Calculated properties

## Sc2ZnSi (P4/mmm)
LDA results
mean atomic volume: 16.9 Å³/atom

## orthorhombic HgCd2SSe2 (Imm2, No. 44)
PET-OMat-S (machine-learned potential) results
lowest q = 0 optical phonon frequency ν_opt (minus sign if imaginary): 28.34 1/cm

## tetragonal Cu3Al (P4/mmm, No. 123), under uniaxial strain of -1.5% in the [001] direction
EAM (force field) results
remark: without LO-TO splitting
ω_max(Γ): 311 1/cm

## RbCoCrF6 (C2/m)
PBE+U results
magnetization M: 0.33 Bohr magnetons per atom

## monoclinic MgSn5O6 (Pm, No. 6)
PBE+D3(BJ) results
reciprocal of the direction-averaged inverse hole effective mass: 0.835 m_e

## orthorhombic LaBO3 (lanthanum borate) (Pnma, No. 62), pressure: 6 GPa
HSE06 results
computed bandgap energy: 6.91 eV

## cubic LiPtIn2 (Fm-3m, No. 225)
vdW-DF-cx results
N(E) within ~0.2 eV of EF: 0.239 states/eV per atom
average electron speed at the Fermi level: 11.26 10⁵ m/s
GH: 29.58 GPa
Hill-averaged Young's modulus: 79.70 GPa
single-crystal elastic constant C11: 101.7 GPa
single-crystal elastic constant C12: 79.72 GPa

## PtCuAl (F-43m)
EAM (force field) results
lowest q = 0 optical phonon frequency ν_opt (minus sign if imaginary): 181.9 1/cm

## Cs2Se (Pnma)
PBE+D3(BJ) results
relative energy vs. the P63/mmc polymorph: -39.89 meV per atom

## monoclinic MgCd2ZnO4 (Pm, No. 6), under uniaxial strain of +3% in the [001] direction
PBE+D3(BJ) results
computed bandgap energy: 0.60 eV

## ZrCoH3 (Cmcm), +1.12% shear strain between [001] and [010]
GGA-PBE results
magnetization M: 0.15 Bohr magnetons per atom

## monoclinic PdTaNbSe6 (Cm, No. 8), (001) plane strained biaxially by +1.5%
r2SCAN+rVV10 results
mean atomic volume: 22.8 Å³/atom

## tetragonal KEuHfNbO6 (P4/nmm, No. 129)
HSEsol results
largest atomic spin magnetic moment: 6.847 μB

## hexagonal Ge3Sn (P-6m2, No. 187)
GFN1-xTB (tight binding) results
mean atomic volume: 26.4 Å³/atom

## hexagonal AlB2 (aluminum diboride) (P6/mmm, No. 191), (10-10) plane strained biaxially by +2.25%
LDA results
lowest q = 0 optical phonon frequency ν_opt (minus sign if imaginary): 253.2 1/cm

## Pb3Si (P3m1)
GGA-PBEsol results
remark: doubtful
average electron speed at the Fermi level: 4.979 10⁵ m/s

## Fe2SbPSe6, 2D form, at the lattice parameters of Mn2SbPSe6
r²SCAN results
remark: doubtful
electron affinity (EA): 4.07 eV

## RuCo2Si6 (Immm), at 5 GPa
GGA-PBEsol results
mean atomic volume: 12.9 Å³/atom

## tetragonal SnZnTe2 (P4/mmm, No. 123)
GGA-PBE results
enthalpy of formation: 0.09 eV per atom

## trigonal Mg4GeSnO8 (P3m1, No. 156)
MACE-MPA-0 (machine-learned potential) results
remark: without LO-TO splitting
ω_max(Γ): 709 1/cm

## hexagonal perovskite rubidium nickel chloride
HSE06 results
computed bandgap energy: 3.98 eV

## α-GeTe (R3m), at 3 GPa
GGA-PBEsol results
remark: without LO-TO splitting
ω_max(Γ): 112 1/cm
lab value: GeTe (rhombohedral ferroelectric, R3m) at ambient pressure: highest zone-centre phonon = 127 cm⁻¹ (Raman scattering)

## orthorhombic Pb2TiVSe6 (Pmm2, No. 25)
r²SCAN results
remark: doubtful: it includes the strain energy of another functional's geometry
enthalpy of formation: -0.69 eV per atom

## orthorhombic GeSi2N4 (Imma, No. 74), under uniaxial strain of -1.2% in the [100] direction
GFN1-xTB (tight binding) results
mean atomic volume: 9.3 Å³/atom

## monoclinic GeHf2O6 (C2, No. 5)
MACE-MPA-0 (machine-learned potential) results
incompressibility: 21 GPa

## triclinic Na4TeO5 (P-1, No. 2), pressure: 8 GPa
PBEsol+D3(BJ) results
computed minimum direct energy gap: 2.450 eV

## orthorhombic In2TeP (Imma, No. 74)
r2SCAN+D4 results
N(E) within ~0.2 eV of EF: 0.195 states/eV per atom

## monoclinic ZnV2O6 (zinc metavanadate) (C2, No. 5), (001) plane strained biaxially by +1.6%
GGA-PBE results
remark: doubtful: this method may have relaxed the cell to another structure than the given one
lattice parameter along the a axis: 10.40 angstrom
cell length b: 3.715 angstrom
c-axis lattice parameter: 6.798 angstrom
volumetric mass density: 3.331 g/cm3
average distance from each atom to its closest neighbor: 1.754 angstrom
smallest first-neighbour distance of zinc: 1.952 angstrom

## hexagonal La2Au2SnAs (P-6m2, No. 187), (0001) plane strained biaxially by -1%
CHGNet 0.3.0 (machine-learned potential) results
E(ε) − E(0): 1.505 meV per atom
direction-averaged in-plane stress σip (positive for tension): -0.938 GPa

## cubic SrHF (strontium hydride fluoride) (F-43m, No. 216), at the lattice parameters of BaHF
HSE06 results
computed minimum direct energy gap: 5.796 eV

## hexagonal VWS2Se2 (P-6m2, No. 187)
optB88-vdW results
N(E) within ~0.2 eV of EF: 0.438 states/eV per atom
spin polarisation in the vicinity of the Fermi level: -43.51 %
largest atomic spin magnetic moment: 0.662 μB

## monoclinic TiNbAl6 (C2/m, No. 12), (100) plane strained biaxially by -1%
MACE-MPA-0 (machine-learned potential) results
mean atomic volume: 15.3 Å³/atom